First-principles data

SnSi7 (P-4m2, No. 115), (001) plane strained biaxially by +2.4% by HSE06 hybrid DFT -> calculated minimum direct band gap 0.788 eV
rhombohedral CsGeBr3 (R3m, No. 160) by r2SCAN meta-GGA -> lowest Γ-point phonon frequency excluding acoustic modes (imaginary reported as negative) 29.60 cm-1
γ′-GaSe, under 2 GPa pressure by rev-vdW-DF2 -> V/N 23.6 Å^3/atom [measured: GaSe (P63/mmc) at ambient pressure: volume 24.13 Å³/atom (diffraction)]
CsRb2Bi3Te2SSe3 (Cm) by r²SCAN+D3(BJ)-ATM -> mean electronic dielectric constant ε_∞ 8.470, n_∞ (orientational average) 2.910
LaTaO4 (P4/nbm) by r2SCAN meta-GGA -> V/N 13.9 Å^3/atom [measured: LaTaO4 (Cmc21): volume 13.70 Å³/atom (diffraction)]
VWRhPd (Pmmm, No. 47) by HSE12 -> bulk modulus K 282 GPa
MnPtNi4 (Cmmm), +0.75% uniaxial strain along [100] by r2SCAN meta-GGA -> lattice parameter a 3.667 Å, b-axis length 10.70 Å, lattice constant c 3.649 Å, ρ_calc 11.24 g/cm3, ⟨d_NN⟩ 2.494 Å, shortest Pt–X distance (X in the first shell) 2.586 Å
WTi3Si3Ge (Pm, No. 6) by BEEF-vdW -> calculated bandgap energy 0.00 eV
Ga5P4Sb (Imm2, No. 44) by HSE06 hybrid DFT -> calculated bandgap energy 1.36 eV
AlSiP (P3m1) by DD-PBE0 -> calculated bandgap energy 1.54 eV
alpha-ZnP2 (P43212), +2% biaxial strain in the (001) plane by r2SCAN meta-GGA (remark: without LO-TO splitting) -> top zone-centre optical mode 471 cm-1
Ta2NbWRu2 (Cmmm, No. 65), under 15 GPa pressure by r2SCAN meta-GGA -> density of states within about 0.2 eV of the Fermi energy 0.592 states/eV per atom
Ca2NiRh (Immm, No. 71) by PBEsol+DMFT -> maximum PM-phase persistent d-shell moment 0.135 Bohr magnetons, maximum instantaneous local moment of a d shell 0.924 Bohr magnetons, effective mass enhancement 1.273
YScInN3 (P3m1, No. 156) by r2SCAN meta-GGA -> lattice parameter a 3.340 Å, lattice constant c 8.019 Å, ρ_calc 6.232 g/cm3, ⟨d_NN⟩ 2.323 Å, shortest In–X distance (X in the first shell) 2.339 Å, d_max from In to its first coordination shell 2.365 Å
Hf4RhAg (P4/mmm, No. 123) by MACE-MPA-0 (machine-learned potential) -> highest Gamma-point phonon wavenumber of the calculated cell 160.8 cm-1
Ca2PtN2 (I4/mmm, No. 139) by DFT (PBEsol) -> lowest Γ-point phonon frequency excluding acoustic modes (imaginary reported as negative) 153.8 cm-1, ρ_ph(300 K) in the ab plane 60.42 μΩ cm, ρ_ph(300 K) along c 17.30 μΩ cm, electron-phonon coupling constant λ 0.245, electronic mean free path at T = 300 K 5.659 nm
CsMg4PAs2 (P4/mmm, No. 123), (100) plane strained biaxially by -1% by HSE06 hybrid DFT -> calculated bandgap energy 1.91 eV
Zr3Mn3Co3Si2Ge (Imm2, No. 44) by DFT (PBEsol) -> G_VRH 95.74 GPa, Hill-averaged Young's modulus 248.9 GPa, highest Gamma-point phonon wavenumber of the calculated cell 333.3 cm-1, mixing enthalpy with respect to F-43m ZrMnCoGe and F-43m ZrMnCoSi -0.244 meV per atom, ν_H 0.300, polycrystalline longitudinal sound velocity 6.489 km s⁻¹
TaHfInC (P-3m1, No. 164) by MS-PBEl -> formation energy per atom -0.58 eV atom⁻¹
MgZnS2 (I-42d), at 4 GPa by r2SCAN meta-GGA -> V/N 20.0 Å^3/atom
CsAlTe2 (I4/mcm, No. 140) by SG4 -> calculated bandgap energy 1.83 eV
V4ZnAlC2 (P-6m2, No. 187) by DFT (PBEsol) -> formation energy per atom -0.50 eV atom⁻¹
TiV2N (P4/nmm, No. 129) by PET-OMAD-S (machine-learned potential) -> V/N 11.4 Å^3/atom
LaLuH4 (P4/nmm, No. 129), m/n superlattice, m = 2, n = 2 by optPBE-vdW -> V/N 12.8 Å^3/atom
MgPbZnSe3 (P3m1, No. 156), at the lattice parameters of MgHgZnSe3 by r2SCAN meta-GGA (remark: without LO-TO splitting) -> top zone-centre optical mode 324 cm-1
pyrite-type GeN2, under 20 GPa pressure by r2SCAN meta-GGA -> V/N 8.0 Å^3/atom
Co4Ni (I4/m, No. 87) by r²SCAN+rVV10 -> net magnetization 1.62 Bohr magnetons per atom
YInSc2Al2N6 (Cm, No. 8) by MACE-MPA-0 (machine-learned potential) -> bulk modulus K 180 GPa
InMoO4F (C2/m, No. 12), +1.5% strain applied along the [001] axis by r2SCAN meta-GGA (remark: without LO-TO splitting) -> top zone-centre optical mode 993 cm-1
Ba2As (I4/mmm), -1.5% biaxial strain in the (100) plane by MACE-MPA-0 (machine-learned potential) -> strain-induced change in total energy 3.359 meV per atom, mean biaxial stress (tension positive) -0.940 GPa
CClN (Pmmn, No. 59), under 6 GPa pressure by DFT-LDA -> lowest Γ-point phonon frequency excluding acoustic modes (imaginary reported as negative) 119.5 cm-1
BeCdSe2 (Cm), -0.75% biaxial strain in the (010) plane by r2SCAN meta-GGA -> V/N 22.1 Å^3/atom